Simulation summary

Crystal & Symmetry & Case & Theory & Remark & Result & expt. \\
\hline
Al2InP3 & Cmc21 & (100) facet, 12.0 Å slab & rev-vdW-DF2 & doubtful: it includes the strain energy of another functional's geometry & γ_surf 0.97 J/m2 & - \\
H2CdO2 & P-3m1 & - & HSE06@PBE & - & theoretical energy band gap 3.23 eV & H2CdO2 (P-3m1): band gap 4.45 eV (nanostructure, 40 nm, optical absorption) \\
B1 ZrC & - & P at the C position (P_C), 1/16 substitution & MACE-MPA-0 (machine-learned potential) & - & substitution energy 0.01 eV & - \\
ordered In0.5Al0.5N & Cm & C at the N position (C_N) (next to 3 Al and 1 In), 1 in every 16, with +1% equibiaxial strain parallel to (10-10) in the ordered crystal's frame & DFT-PBEsol & - & a-axis length 5.692 Å; lattice parameter b 3.340 Å; cell parameter along the c axis 5.503 Å; average distance from the dopant site to its 4 nearest neighbors 2.051 Å; relative change in volume per atom 0.153 % & - \\
Cd3SSeTe & Imm2 & (100) facet, 4.4 Å slab & HSE06@PBE & - & VBM depth below vacuum 5.88 eV & - \\
CaCu5-type LaNi5 & P6/mmm & - & DFT-r2SCAN & doubtful: it includes the strain energy of another functional's geometry & enthalpy of formation -0.25 eV/atom & formation enthalpy -158.9 kJ/mol (298 K) \\
Ti2LiO4 & Imm2 & Bi at the Ti position (Bi_Ti) (site 2 of 2), 1/10 substitution & DFT-r2SCAN & - & average DOS within approximately ±0.4 eV of the Fermi level 0.190 states/eV per atom & - \\
FeAsS & P21/c & (010) surface, 5.6 Å film & DFT (LDA) & doubtful: it includes the strain energy of another functional's geometry & γ_surf 1.68 J/m2 & - \\
PbSnGe6S3Se5 & - & ultrathin sheet & DFT-PBEsol & doubtful & conduction band minimum below the vacuum level 3.76 eV & - \\
Hf5CN4 & I4/m & (110) facet, 10.2 Å slab & vdW-DF-cx & - & WF 2.36 eV & - \\
SnGeSSe3 & - & sheet & DFT-r2SCAN & doubtful: it includes the strain energy of another functional's geometry & mixing enthalpy ΔH_mix with respect to Sn2SSe3 and Ge2SSe3 in the same 2D structure 14.18 meV per atom & - \\
Al2MgSi2 & P-3m1 & (11-20) facet, 4.1 Å slab & DFT-PBEsol & - & γ_surf 0.96 J/m2 & - \\